Calculated properties

Al3P2As (I-4m2, tetragonal)
functional: DFT (r2SCAN)
V/N: 21.2 A^3/atom

ordered Mg2Sn0.75Ge0.25 (Pm-3m, cubic)
functional: DFT-PBEsol
E_form: -0.22 eV atom⁻¹

ordered Hf0.5Ti0.5B (P4/mmm, tetragonal)
functional: DFT (LDA)
V/N: 12.3 A^3/atom

AlB2-type ScB2, at 20 GPa
functional: DFT-PBEsol
computed band gap Eg: 0.00 eV
experiment: ScB2 (P6/mmm) at ambient pressure: band gap = 0 eV (a metal, no gap)

Cd2MgSe3 (I-4m2, tetragonal)
functional: DFT-PBEsol
harmonic average of the effective mass of holes over crystal directions: 0.263 m0

ZnSc (Fd-3m, cubic)
functional: DFT (LDA)
V/N: 17.1 A^3/atom
experiment: ZnSc (Pm-3m): volume = 18.80 Å³/atom (diffraction)

TiTaSi2 (P4/mmm)
functional: MACE-MPA-0 (machine-learned potential)
E_form: -0.30 eV atom⁻¹

Cs2AgInCl6 double perovskite (Fm-3m)
functional: DFT-PBEsol
bulk elastic modulus: 32 GPa

PdVSi (P4/nmm, tetragonal)
functional: MACE-MPA-0 (machine-learned potential)
softest optical mode frequency at q = 0 (negative if unstable): 110.8 1/cm

CuPtIrRu (P3m1, trigonal)
functional: DFT-PBEsol
softest optical mode frequency at q = 0 (negative if unstable): 60.57 1/cm
basal-plane resistivity due to electron-phonon scattering at room temperature: 12.21 μΩ cm
phonon-induced electrical resistivity in the c direction at room temperature: 22.47 μΩ cm
total EPC strength λ: 0.455
average distance an electron travels between collisions at room temperature: 4.800 nm

AlCuRu2 (Fm-3m, cubic)
functional: DFT-PBEsol
remark: without LO-TO splitting
highest-frequency Γ mode without LO–TO splitting: 339 1/cm

ordered Mg0.5Zn0.5Se (R-3m, rhombohedral)
functional: DFT-PBE
remark: doubtful
harmonic average of the effective mass of holes over crystal directions: 0.581 m0

argutite (GeO2)
functional: DFT-PBEsol
computed band gap Eg: 1.58 eV
experiment: band gap = 4.68 eV (rutile, 10 K, optical absorption)

alpha-Ti, +1.6% biaxial strain in the (0001) plane, other dimensions held
functional: DFT (r2SCAN)
remark: without LO-TO splitting
highest-frequency Γ mode without LO–TO splitting: 162 1/cm

InAlSb2 (P-4m2)
functional: DFT (LDA)
E_form: -0.12 eV atom⁻¹

ZnCaO2 (I41/amd, tetragonal)
functional: DFT (LDA)
remark: doubtful: it includes the strain energy of another functional's geometry
E_form: -2.42 eV atom⁻¹

W7Mo (Pm-3)
functional: DFT-PBEsol
lattice constant a: 5.028 Å
crystal density: 18.07 g/cm^3
average nearest-neighbor distance ⟨dNN⟩: 2.588 Å

PbCaLi2O4 (I-42m, tetragonal)
functional: DFT-PBEsol
harmonic average of the effective mass of holes over crystal directions: 3.488 m0
single-crystal elastic constant C11: 194.9 GPa
single-crystal elastic constant C12: 53.03 GPa
single-crystal elastic constant C13: 45.16 GPa
single-crystal elastic constant C33: 60.70 GPa

hexagonal La2O2S
functional: DFT-PBEsol
bulk elastic modulus: 108 GPa

Ru2NbTi (P4/mmm, tetragonal)
functional: DFT-PBEsol
single-crystal elastic constant C13: 194.8 GPa
single-crystal elastic constant C33: 341.0 GPa
single-crystal elastic constant C44: 92.02 GPa
ħω_p (directional average): 4.840 eV
ab-plane unscreened plasma frequency: 5.178 eV
intraband plasma energy for polarisation parallel to the c axis: 4.080 eV

marcasite-type RuAs2 (Pnnm)
functional: DFT-PBEsol
lattice constant a: 5.437 Å
lattice constant b: 6.177 Å
cell length c: 2.969 Å
crystal density: 8.357 g/cm^3
average nearest-neighbor distance ⟨dNN⟩: 2.437 Å
shortest bond length from As to its first coordination sphere: 2.437 Å
experiment: a = 5.428, b = 6.183, c = 2.969 Å (diffraction, on the paper's own axes), density = 8.364 g/cm³ (loellingite, 298 K)

CdMg2 (Cmcm, orthorhombic)
functional: LAK
computed band gap Eg: 0.00 eV

hexagonal CdSe, at 1 GPa
functional: bond-order (force field)
V/N: 27.2 A^3/atom
experiment: CdSe (P63mc) at ambient pressure: volume = 28.05 Å³/atom (diffraction)

cubic perovskite SnBaO3
functional: HSE06@PBE
computed minimum direct band gap: 3.010 eV
experiment: smallest direct gap = 3.57 eV (cubic perovskite, single crystal, 300 K, STEM-EELS)